First-principles data

[r2SCAN+U+rVV10] ReMoCl₇ (P2/c): ρ = 4.13 g/cm3, energy above the convex hull of competing phases = 10 meV atom⁻¹
[r2SCAN+D4] C₂H₅NCl (C2/m): formation energy from the elements = -0.16 eV atom⁻¹
[r2SCAN+U] Fe₄CaBaO₈ (P3̄1m): ρ = 4.48 g/cm3, energy above the convex hull of competing phases = -23 meV atom⁻¹
[r2SCAN meta-GGA] NiGd₂As₂ (P6₃/mmc): bulk modulus B = 98 GPa
[HSE06 hybrid DFT] BiLiF₄ (Pmmn): theoretical E_g^dir = 6.44 eV, ρ = 6.01 g/cm3, energy above the convex hull of competing phases = 40 meV atom⁻¹
[r2SCAN meta-GGA] M-type TaGdO₄: V/N = 12.6 A^3/atom; vs experimental value: TaGdO4 (P2/c): volume 12.61 Å³/atom (diffraction)
[DFT (PBE)] Au₂CaNa (Cmcm): V/N = 23.9 A^3/atom
[r2SCAN meta-GGA] B₄O₅F₂ (Pna2₁): V/N = 8.5 A^3/atom